Simulation summary

Mn8Co13Sb8 in I-4m2 / DFT-r2SCAN / D$_{calc}$: 8.79 g/cm3 / energy above the convex hull of competing phases: 26 meV per atom / energy of cohesion: 3.86 eV atom⁻¹ / electronic density of states at the Fermi level N(E$_F$): 0.38 per eV per atom
Bi$_2$RaTe$_4$ in R$\bar{3}$m / DFT-HSE06 / calculated band gap: 0.87 eV
AuLa$_2$Rb$_3$S$_4$ in P2$_1$/c / r²SCANh / ΔE$_f$: -1.82 eV atom⁻¹
AlTi$_4$C$_3$ in P6$_3$/mmc / DFT-r2SCAN / shear modulus: 149 GPa / modulus of elasticity: 352 GPa
AuPdTh$_4$ in I422 / DFT-r2SCAN / average energy of a set of vacancies: 1.91 eV
Zr$_7$Ba$_2$O$_{16}$ in R$\bar{3}$ / DFT-r2SCAN / calculated band gap: 4.34 eV
Be$_2$Ir$_2$Ca in C2/m / DFT-r2SCAN / ΔE$_f$: -0.41 eV atom⁻¹
Hf$_3$Gd$_2$ in Cmcm / DFT-r2SCAN / magnetization M: 3.01 Bohr magnetons per atom
BiPb$_2$Te$_4$ in R$\bar{3}$m / r²SCAN+rVV10 / magnetization M: 0.00 Bohr magnetons per atom
AgZn3Pd(PO4)3 in C2/c / r²SCAN+rVV10 / calculated band gap: 1.40 eV
IrTa$_3$Ge$_2$C in Fd$\bar{3}$m / DFT-PBEsol / shear modulus: 122 GPa / modulus of elasticity: 314 GPa
Mg7AlSbTe7 in Pmm2, carriers: holes / DFT-HSE06 / HSE06 hole effective mass along the lightest direction: 0.33 mₑ / HSE06 hole effective mass along the heaviest direction: 7.72 mₑ / assured hole density-of-states effective mass (HSE06): 1.05 mₑ / HSE06 hole complexity factor: 1.6 / assured p-type complexity factor at the HSE06 level: 1.6 / min[E$_{VB1}$(k) − E$_{VB2}$(k)] for the top two valence bands near the VBM (HSE06): 0.03 eV
Bi$_2$AgTe$_4$ in R$\bar{3}$m / r²SCAN+rVV10 / bulk elastic modulus: 40 GPa
AuSbTe in Pnma / DFT-r2SCAN / V/N: 29.2 A^3/atom
hexagonal InGdO$_3$ (10$\bar{1}$0) surface / DFT-r2SCAN / surface energy σ: 1.18 J/m2
MgLi$_4$O$_3$ in Imm2 / DFT-HSE06 / ΔE$_f$: -2.06 eV atom⁻¹
SnIr$_2$TaZrSb (001) surface in P$\bar{4}$m2 / DFT-PBEsol (remark: may be polar) / surface energy σ: 2.20 J/m2
fluorite-type MgF$_2$ / DFT-HSE06 / calculated band gap: 8.71 eV [observed: MgF2 (P42/mnm): band gap 12.4 eV (reflectance)]
PtGe$_2$Te$_2$I$_2$Cl$_2$ in P$\bar{3}$m1 / rev-vdW-DF2 / V/N: 29.3 A^3/atom
LiCuP2N4 in Pc / DFT-HSE06 / calculated min. direct gap: 4.83 eV
AlGdO$_3$ perovskite (012) surface / DFT-r2SCAN / surface energy σ: 1.73 J/m2
HgBaS$_2$ in I4/mcm / r²SCAN+rVV10 / V/N: 28.2 A^3/atom [observed: HgBaS2 (Pmc21): volume 27.86 Å³/atom (296 K, diffraction)]
coesite (SiO$_2$) in C2/c, N dopant on an O site ($\mathrm{N_{O}}$) / r²SCAN, against HSE06's band edges / position of the defect's donor level below E$_{CBM}$: 6.35 eV / deepest defect energy level (above the VBM or below the CBM, whichever is closer): 3.57 eV / acceptor level above the VBM: 3.57 eV / defect capture barrier E$_b$ (classical): 1.76 eV / acceptor-related photoluminescence band maximum ħω_max: 2.92 eV
ordered CsNdSe$_{1.5}$S$_{0.5}$ in R$\bar{3}$m / r²SCAN+rVV10 / shear modulus: 23 GPa / modulus of elasticity: 58 GPa
BeHg$_3$S$_4$ (114) surface in I$\bar{4}$2m / DFT-r2SCAN / surface energy σ: 0.36 J/m2
NaTa3N4 in P-3m1 / DFT-r2SCAN / shear modulus: 119 GPa / modulus of elasticity: 299 GPa
IrTaGe (100) surface in Pnma / DFT-r2SCAN / surface energy σ: 1.95 J/m2
Cu$_3$B$_2$O$_6$ (110) surface in I$\bar{4}$ / r²SCAN+U+rVV10 / surface energy σ: 1.55 J/m2
CdRbAs in P4/nmm / r²SCAN+rVV10 / bulk elastic modulus: 29 GPa
MnNaCsAs$_2$O$_6$ in Pc / r²SCAN+U / ΔE$_f$: -1.73 eV atom⁻¹
Ta$_{12}$Y$_4$O$_{35}$Se in Cm / r²SCANh / magnetization M: 0.00 Bohr magnetons per atom
Bi$_7$As$_9$O$_{23}$ in P1 / r²SCAN+rVV10 / V/N: 15.3 A^3/atom